DFT results

| formula | symmetry | case | theory | remark | result | measured |
|---|---|---|---|---|---|---|
| ordered W$_{0.5}$Mo$_{0.5}$O$_{3}$ | Pmc2$_{1}$, #26 | 2D sheet, layer count 2 | rev-vdW-DF2 | doubtful | electron affinity 8.37 eV | - |
| hafnium titanium carbide (HfTi$_{2}$C$_{3}$) | P$\bar{3}$m1, #164 | point defect $\mathrm{W_{Ti}}$, 25% W-doped | BLYP | - | density of states within about 0.4 eV of the Fermi level 0.225 states/eV per atom | - |
| zinc-blende CdSe | F-43m | - | PET-OMAD-S (machine-learned potential) | - | shear modulus (Hill average) 14.65 GPa; Young's modulus (Hill average) 40.12 GPa; elastic constant C11 62.15 GPa; elastic constant C12 45.66 GPa; elastic constant C44 21.52 GPa; Poisson's ratio (Hill average) 0.369 | CdSe (F-43m): Young's modulus = 53 GPa (film, on GaSb (211)B substrate, nanoindentation); CdSe (P63mc): shear modulus = 15.3 GPa, Poisson's ratio = 0.38 (polycrystal, 295 K, from pulse-echo speeds of sound) |
| sodium copper palladium fluoride (Na$_{4}$CuPdF$_{8}$) | P$\bar{1}$, #2 | - | DFT-r2SCAN | - | highest zone-centre vibration of the computed cell 542.6 cm⁻¹; largest spin moment on one atom 0.763 μB | - |
| GaInO3 | R-3 | - | DFT-PBEsol | - | density 6.942 g/cm³; mean distance to the nearest neighbour 1.986 Å; lattice constant a 5.233 Å; lattice constant c 14.07 Å; mean distance from In to its 6 nearest neighbours 2.186 Å | - |
| NbSiC2 | P63mc | neutral C vacancy (next to 1 Nb and 3 Si), 32-atom cell, from the pure elements | PET-MAD-S 1.6 (machine-learned potential) | - | formation energy 2.38 eV | - |
| GeSSe | P3m1, #156 | point defect $\mathrm{v_{S}}^{0}$ (site 2 of 2), 24-atom supercell | PBE+D3 | - | net spin moment of the cell 0.000 μB; largest spin moment on one atom 0.000 μB | - |
| ordered GaTe$_{0.75}$Se$_{0.25}$ | P3m1, #156 | point defect $\mathrm{Cd_{Ga}}$ (site 4 of 4), 1 of 16 replaced | optB88-vdW | doubtful | net spin moment of the cell 0.000 μB; largest spin moment on one atom 0.000 μB | - |